Computed values

Q: What does DFT-r2SCAN give for a (110)-oriented surface of tetragonal Hf5Zn3 (P4/mmm, No. 123) (9.0 Å thick)?
A: The surface energy is 2.02 J/m².

Q: What does DFT-r2SCAN give for a neutral vacancy on the Co sublattice in tetragonal CeCo2P2 (I4/mmm, No. 139) (25-atom simulation cell) (remark: doubtful)?
A: The density of states within about 0.4 eV of the Fermi level is 0.788 states/eV per atom, the spin polarisation near the Fermi level is -36.38 %, the net spin moment of the cell is 5.322 μB and the largest spin moment on one atom is 1.000 μB.

Q: What does TM give for an As dopant on a Hg site in trigonal HgO (P3_221, No. 154) (site fraction 1/12) (remark: doubtful: it includes the strain energy of another functional's geometry)?
A: The substitution energy is -0.87 eV.

Task: estimate the PET-MAD-S 1.6 (machine-learned potential) result for a neutral vacancy on the Zn sublattice (site 2 of 4) in trigonal HfZr3Zn8 (P3m1, No. 156) (36-site supercell, all Δμ = 0 relative to the elemental phases).
Answer: defect formation energy 2.31 eV

Q: What does PBEsol+DMFT give for neutral antisite Cr on the As sublattice in tetragonal CrCo5As (P4/mmm, No. 123) (28-atom simulation cell)?
A: The largest lasting moment of a d shell in the paramagnet is 0.406 μB and the largest instantaneous moment of a d shell is 2.053 μB.

Q: What does DFT-PBEsol give for rhombohedral Pt2AgSn4 (R-3m, No. 166)?
A: The density of states within about 0.4 eV of the Fermi level is 0.358 states/eV per atom.

Task: estimate the DFT-r2SCAN result for a (100)-oriented surface of tetragonal U2Ir2Sn (P4/mbm, No. 127) (7.6 Å thick) (remark: doubtful).
Answer: work function 3.17 eV

Q: What does DFT-r2SCAN give for a (11-20)-oriented surface of rhombohedral Ba4Zn2In (R-3m, No. 166) (8.6 Å thick)?
A: The work function is 2.48 eV.

Q: What does DFT-HSE06 give for a (010)-oriented surface of orthorhombic AgCu5 (Cmmm, No. 65) (5.5 Å thick)?
A: The work function is 4.39 eV.

Q: What does DFT-HSE06 give for a (0001)-oriented surface of rhombohedral Bi2Se3 (R-3c, No. 167) (13.0 Å thick)?
A: The surface energy is 0.27 J/m².

Q: What does TM give for a (001)-oriented slab of Ba3Au2Ge4 (slab thickness of about 9 Å, surface indexed in the ordered cell)?
A: The density of states within about 0.2 eV of the Fermi level is 0.697 states/eV per atom.

Task: estimate the DFT-PBEsol result for a (010)-oriented surface of orthorhombic RbSnCl3 (Amm2, No. 38) (7.6 Å thick) (remark: doubtful: the cells may differ in a second way, such as a distortion that only some of them made, so their differences needn't come from the stated change).
Answer: ionization potential 5.72 eV

Q: What does DFT-PBEsol give for orthorhombic In2TeMoO8 (Cmmm, No. 65) (remark: without LO-TO splitting)?
A: The top optical phonon is 758 cm⁻¹.

Task: estimate the DFT-HSE06 result for a Li dopant on a Si site in FeSi-type RuSi (P2_13, No. 198) (site fraction 1/16) (remark: doubtful: it includes the strain energy of another functional's geometry).
Answer: substitution energy 2.17 eV

Q: What does HSE12 give for rhombohedral Ti2Co3Ni (R-3m, No. 166) (remark: doubtful: the cells may be in different spin or electronic states, so their differences needn't come from the stated change)?
A: The density of states within about 0.4 eV of the Fermi level is 0.744 states/eV per atom.

Q: What does MACE-MPA-0 (machine-learned potential) give for tetragonal Co2Pd2Ni (I4mm, No. 107)?
A: The elastic constant C44 is 108.4 GPa, the Poisson's ratio (Hill average) is 0.320, the longitudinal speed of sound in a polycrystal is 5.313 km/s, the transverse speed of sound in a polycrystal is 2.735 km/s and the elastic Debye temperature is 389.2 K.

Task: estimate the DFT-PBEsol result for a (100)-oriented surface of orthorhombic CaPdZn2Ge (Imm2, No. 44) (8.3 Å thick).
Answer: work function 3.53 eV

Task: estimate the HSE12+SOC result for a (110)-oriented surface of tetragonal RbAuC2 (P4/mmm, No. 123) (15.8 Å thick) (remark: doubtful: it includes the strain energy of another functional's geometry).
Answer: surface energy 0.13 J/m²

Task: estimate the DFT-PBEsol result for Si substituting for In in La2Ag4InGa3 (P-4m2) (1 in 4).
Answer: substitution energy -0.07 eV

Task: estimate the HISS result for a sheet of PH4Br (P4/nmm) (1 layer).
Answer: ionization potential 7.50 eV

Q: What does optB86b-vdW give for a S dopant on an O site (next to 2 Bi and 1 In) in orthorhombic InBiO4 (Cmmm, No. 65) (site fraction 1/16)?
A: The theoretical widest gap near the Fermi level is 1.187 eV.

Task: estimate the rVV10 result for the (001) surface of Si (C2/m) (12.5 Å film, hydrogen-capped).
Answer: ionization potential 4.58 eV

Q: What does PET-OMat-S (machine-learned potential) give for a neutral vacancy on the Ag sublattice (next to 6 Ag and 6 Al) in orthorhombic Ag4Al3 (Immm, No. 71) (35-site supercell, μ_Ag at the Ag-rich limit)?
A: The defect formation energy is 0.74 eV.

Q: What does DFT-PBEsol give for a (100)-oriented surface of tetragonal Zn3Se2Te (I-4m2, No. 119) (4.1 Å thick)?
A: The ionization potential is 5.40 eV.

Task: estimate the DFT-r2SCAN result for a (010)-oriented surface of orthorhombic MnCoGe (Pnma, No. 62) (7.4 Å thick).
Answer: net moment 1.59 μB per atom

Task: estimate the SevenNet-0 (machine-learned potential) result for CoCu (R-3m).
Answer: energy of formation 0.04 eV per atom

Task: estimate the DFT-HSE06 result for a neutral vacancy on the Ga sublattice (site 1 of 2) in monoclinic ScInGaN3 (C2, No. 5) (36-site supercell, all Δμ = 0 relative to the elemental phases) (remark: doubtful: it includes the strain energy of another functional's geometry).
Answer: defect formation energy 6.55 eV

Q: What does TM give for Zr substituting for La in LaPtBN (P4/nmm) (1 in 8)?
A: The density of states within about 0.4 eV of the Fermi level is 0.317 states/eV per atom.

Task: estimate the DFT-PBEsol result for a (100)-oriented surface of tetragonal Y4Sc3 (I4/mmm, No. 139) (8.5 Å thick).
Answer: density of states within about 0.2 eV of the Fermi level 1.806 states/eV per atom

Task: estimate the DFT (LDA) result for MgCr4S8 (R-3m).
Answer: density of states within about 0.4 eV of the Fermi level 0.611 states/eV per atom, spin polarisation near the Fermi level 86.39 % and largest spin moment on one atom 2.687 μB

Q: What does HSEsol give for triclinic W2Sn2TeS7 (P1, No. 1)?
A: The density of states within about 0.4 eV of the Fermi level is 0.255 states/eV per atom.

Q: What does rSCAN give for a Cd dopant on a Ge site in orthorhombic MgGeN2 (Pna2_1, No. 33) (site fraction 1/8)?
A: The theoretical widest gap near the Fermi level is 2.352 eV and the theoretical gap between filled and empty levels is 0.158 eV.
Measurements on MgGeN2 (Pna21) find a band gap of 4.28 eV (film, optical transmittance).